{"formula": "Co₃NiSi₈", "sg": "R3̄m", "case": "-3% biaxial strain in the (0001) plane, other dimensions held", "xc": "LDA", "D(E) averaged from about 0.4 eV below to about 0.4 eV above E_F [states/eV per atom]": 0.239, "elastic strain energy [meV/atom]": 34.40, "average in-plane stress (σ_xx + σ_yy)/2 (tensile > 0) [GPa]": -16.05}
{"formula": "LuAl₂GaO₆", "sg": "R3", "xc": "PBE+D3(BJ)", "V/N [Å^3/atom]": 10.1}
{"formula": "boron nitride (BN)", "sg": "P6̄m2", "case": "+1.5% uniaxial strain along [11-20]", "xc": "rev-vdW-DF2", "lowest zone-center optical phonon frequency (negative if imaginary) [cm⁻¹]": 48.64}
{"formula": "ZnSiN2", "sg": "P3m1", "xc": "r²SCAN", "hole eff. mass (directional harmonic avg.) [mₑ]": 0.673}
{"formula": "Er5Ni2Bi", "sg": "I4/mcm", "xc": "GGA-PBE", "E_form [eV per atom]": -0.47}
{"formula": "ScAlN₂", "sg": "R3̄m", "xc": "GGA-PBE", "remark": "without LO-TO splitting", "maximum zone-center phonon frequency (no LO-TO splitting) [cm⁻¹]": 726}
{"formula": "Ru₂Ni", "sg": "Fm3̄m", "xc": "MACE-MPA-0 (machine-learned potential)", "remark": "doubtful: the cell is unstable against strain in DFT", "C11 [GPa]": 202.1, "C12 [GPa]": 173.8, "C44 [GPa]": -48.67}
{"formula": "Cu₂NiSn", "sg": "Amm2", "case": "+2.4% uniaxial strain along [010]", "xc": "SevenNet-0 (machine-learned potential)", "V/N [Å^3/atom]": 13.9, "expt.": "unstrained Cu2NiSn (Fm-3m): volume = 13.26 Å³/atom (diffraction)"}
{"formula": "MgCu4O5", "sg": "I-4m2", "xc": "GGA-PBE", "remark": "doubtful: it includes the strain energy of another functional's geometry", "E_form [eV per atom]": -0.77}
{"formula": "Pt₄GeSi", "sg": "P6̄m2", "xc": "GGA-PBE", "E_form [eV per atom]": -0.32}
{"formula": "TiC", "sg": "P63/mmc", "xc": "LDA", "V/N [Å^3/atom]": 11.6, "expt.": "TiC (Fm-3m): volume = 10.13 Å³/atom (diffraction)"}
{"formula": "Cd₂Sn₂S₃Te", "sg": "Pmmm", "xc": "GGA-PBEsol", "E_form [eV per atom]": -0.40}
{"formula": "GeBiSbS₄", "case": "two-dimensional (2D) nanosheet", "xc": "HSE06", "remark": "doubtful: the step to a band edge, which was taken from another method's bands, may not hold here", "computed band-gap energy [eV]": 0.49}
{"formula": "ZrHfNbN₃", "sg": "Imm2", "xc": "MACE-MPA-0 (machine-learned potential)", "G_H [GPa]": 98.72, "Hill Young's modulus E_H [GPa]": 264.0, "Poisson's ratio (Voigt–Reuss–Hill average)": 0.337, "polycrystalline longitudinal sound velocity [km s⁻¹]": 6.472, "v_t (polycrystal) [km s⁻¹]": 3.207, "Θ_D (elastic) [K]": 472.5}
{"formula": "MgCdTe2", "sg": "P-4m2", "case": "-2.4% uniaxial strain along [001]", "xc": "PBE+D3", "computed smallest valence-to-conduction band gap at the same k-point [eV]": 1.359}
{"formula": "2H-SiGe", "xc": "HSE06", "computed band-gap energy [eV]": 1.02, "expt.": "Si0.5Ge0.5 (alloy, amorphous): optical gap = 1.45 eV (film, hydrogenated a-Si,Ge:H, about 50 at.% Ge, glow discharge, Tauc plot)"}
{"formula": "spinel ZnIn2O4", "sg": "Fd-3m", "case": "-0.5% biaxial strain in the (001) plane", "xc": "BLYP+D3", "computed band-gap energy [eV]": 1.23}
{"formula": "Pd₅Ge₂Si₃", "sg": "C2/m", "xc": "MACE-MPA-0 (machine-learned potential)", "G_H [GPa]": 15.57, "Hill Young's modulus E_H [GPa]": 43.81}
{"formula": "MgZnO₂", "sg": "R3m", "case": "-1.6% biaxial strain in the (0001) plane", "xc": "PET-MAD-S 1.6 (machine-learned potential)", "elastic strain energy [meV/atom]": 4.858, "average in-plane stress (σ_xx + σ_yy)/2 (tensile > 0) [GPa]": -4.268}
{"formula": "CdH₂O₂", "case": "two-dimensional (2D) nanosheet", "xc": "r²SCAN", "computed band-gap energy [eV]": 2.89}
{"formula": "A15 Nb3Al", "sg": "Pm-3n", "case": "+1% biaxial strain in the (110) plane", "xc": "r²SCAN", "V/N [Å^3/atom]": 17.4}
{"formula": "Cd4ZnTe5", "sg": "Cm", "case": "-1.5% biaxial strain in the (001) plane", "xc": "HSE06@PBE", "computed band-gap energy [eV]": 1.57, "expt.": "Cd0.8Zn0.2Te (alloy, F-43m): optical gap = 1.57 eV (300 K, transmission cut-on energy, optical transmission)"}
{"formula": "HfNb₂TiO₈", "sg": "Pm", "case": "-1.2% uniaxial strain along [100]", "xc": "LDA", "computed band-gap energy [eV]": 0.00}
{"formula": "InGaSSe", "sg": "P6̄m2", "xc": "r2SCAN+D3(BJ)", "conduction-band effective mass [mₑ]": 0.16}